compound & space group & experiment & method & remark & result \\
\hline
ClOTi & #59 & a = 3.354 Å (295 K, powder X-ray Rietveld refinement, on the paper's own axes) & vdW-DF2 & - & lattice constant a 3.475 Å; lattice constant b 3.824 Å; lattice constant c 8.197 Å \\
Ba$_2$HgS$_5$ & #62 & a = 12.19, b = 8.677, c = 8.371 Å (293 K, diffraction, on the paper's own axes) & DFT (PBE) & - & lattice constant a 12.246 Å; lattice constant b 8.803 Å; lattice constant c 8.497 Å \\
C15 HfZn$_2$ & #227 & a = 7.32 Å (diffraction) & AM05 & - & lattice constant a 7.226 Å \\
RbTi2(PO4)3 & R-3c & a = 8.35, c = 23.43 Å (rhombohedral) & PBE+D3 & - & lattice constant a 8.366 Å; lattice constant c 23.770 Å \\
Ruddlesden-Popper Ba$_2$S$_4$Zr & - & a = 4.854, c = 15.911 Å (single crystal, 100 K, single-crystal X-ray diffraction) & SCAN & - & lattice constant a 4.978 Å; lattice constant c 15.804 Å \\
olivine Cd$_2$GeO$_4$ & - & a = 11.12, b = 6.57, c = 5.19 Å (diffraction, on the paper's own axes) & vdW-DF3-opt2 & - & lattice constant a 11.208 Å; lattice constant b 6.609 Å; lattice constant c 5.243 Å \\
B19 TiPt & Pmma & a = 4.59 Å (powder, X-ray diffraction, on the paper's own axes) & rev-vdW-DF2 & - & lattice constant a 4.607 Å; lattice constant b 2.758 Å; lattice constant c 4.849 Å \\
Fe2GeO4 & Fd-3m & a = 8.408 Å (spinel, X-ray powder diffraction) & rev-vdW-DF2 & - & lattice constant a 8.399 Å \\
BCMo$_2$ & #63 & - & PBE+D3 & - & lattice constant a 3.080 Å; lattice constant b 17.344 Å; lattice constant c 3.045 Å \\
alpha-Pt$_2$Si & - & a = 3.933, c = 5.91 Å (α, ZrH2 type, at 34 at.% Si) & vdW-DF3-opt2 & - & lattice constant a 3.952 Å; lattice constant c 5.986 Å \\
wurtz-stannite Cu$_2$MgS$_4$Si & - & a = 7.563, b = 6.448, c = 6.179 Å (single crystal, single-crystal X-ray diffraction, on the paper's own axes) & r2SCAN+D4 & - & lattice constant a 7.513 Å; lattice constant b 6.378 Å; lattice constant c 6.148 Å \\
layered LiCoO2 & R-3m & a = 2.816, c = 14.056 Å (alpha-NaFeO2 type) & optB86b-vdW & - & lattice constant a 2.833 Å; lattice constant c 13.857 Å \\
C16 Zr2Ni & I4/mcm & a = 6.49, c = 5.27 Å (CuAl2 type) & revTPSS & - & lattice constant a 6.445 Å; lattice constant c 5.165 Å \\
Tm2ZnS4 & Pnma & a = 13.308, b = 7.769, c = 6.285 Å (diffraction, on the paper's own axes) & DFT (PBE) & - & lattice constant a 13.389 Å; lattice constant b 7.794 Å; lattice constant c 6.289 Å \\
Fe2(SeO3)3 & P63/m & a = 7.872, c = 7.326 Å (single crystal, single-crystal X-ray diffraction) & DFT (PBE) & - & lattice constant a 8.145 Å; lattice constant c 7.487 Å \\
ClNaO$_3$ & #198 & a = 6.58 Å (G0_1 (ClNaO3 type), diffraction) & revPBE+D3 & - & lattice constant a 6.629 Å \\
cubic Laves phase GdIr$_2$ & - & a = 7.55 Å (C15 Cu2Mg type) & DFT (PBE) & - & lattice constant a 7.608 Å \\
spinel CoCr$_2$O$_4$ & #227 & a = 8.336 Å (spinel) & DFT (PBEsol) & - & lattice constant a 8.216 Å \\
BO$_2$Rb & #167 & a = 13.157, c = 7.743 Å (293 K, diffraction) & AM05 & - & lattice constant a 13.196 Å; lattice constant c 7.995 Å \\
Mn$_3$Si & #225 & a = 5.722 Å (DO3) & r2SCAN0 & - & lattice constant a 6.241 Å \\
OsSb$_2$ & #58 & a = 5.941, b = 6.687, c = 3.211 Å (diffraction, on the paper's own axes) & DFT (PBE) & - & lattice constant a 6.017 Å; lattice constant b 6.763 Å; lattice constant c 3.256 Å \\
Cs$_2$Hg$_6$S$_7$ & #102 & a = 14.063, c = 4.189 Å (tetragonal, 215 K) & DFT (PBE) & - & lattice constant a 14.337 Å; lattice constant c 4.257 Å \\
hexagonal AlO$_3$Y & #194 & a = 3.678, c = 10.52 Å (hexagonal) & RPBE & - & lattice constant a 3.505 Å; lattice constant c 11.548 Å \\
pyrite-type As$_2$Si & - & a = 6.023 Å (diffraction) & MS2 & - & lattice constant a 5.969 Å \\
shcherbinaite (O$_5$V$_2$) & - & a = 3.564, b = 11.512, c = 4.368 Å (292 K, diffraction, on the paper's own axes) & RPBE & it relaxed far from the starting structure & lattice constant a 3.601 Å; lattice constant b 11.503 Å; lattice constant c 6.002 Å \\
B$_2$BaCuO$_5$ & #5 & a = 6.485, b = 9.165, c = 3.971 Å (on the paper's own axes) & PBE0 & - & lattice constant a 6.461 Å; lattice constant b 9.177 Å; lattice constant c 4.062 Å; cell angle β 96.28 degrees \\
B$_6$Ba$_2$H$_4$O$_{13}$ & #4 & - & r2SCAN+D4 & - & lattice constant a 6.806 Å; lattice constant b 8.700 Å; lattice constant c 8.432 Å; cell angle β 100.61 degrees \\
CrCs$_2$O$_4$ & #62 & a = 8.363, b = 6.226, c = 11.135 Å (diffraction, on the paper's own axes) & MS2 & - & lattice constant a 8.469 Å; lattice constant b 6.296 Å; lattice constant c 11.240 Å \\
alpha-MnMoO$_4$ & - & a = 10.469, b = 9.516, c = 7.143 Å (single crystal, single-crystal X-ray diffraction, on the paper's own axes) & HSE06+D3 & D3 may have made this false & lattice constant a 10.442 Å; lattice constant b 9.452 Å; lattice constant c 7.105 Å; cell angle β 106.29 degrees \\
BLiO$_3$Sr & #14 & a = 6.476, b = 6.684 Å (diffraction, on the paper's own axes) & LAK & - & lattice constant a 6.565 Å; lattice constant b 6.700 Å; lattice constant c 7.773 Å; cell angle β 123.05 degrees \\
alpha-F$_2$HK & #140 & a = 5.67, c = 6.81 Å (tetragonal) & BEEF-vdW & - & lattice constant a 5.837 Å; lattice constant c 6.991 Å \\
MgCu2-type NdPt$_2$ & - & a = 7.694 Å (C15 Cu2Mg type) & SCAN & - & lattice constant a 7.684 Å \\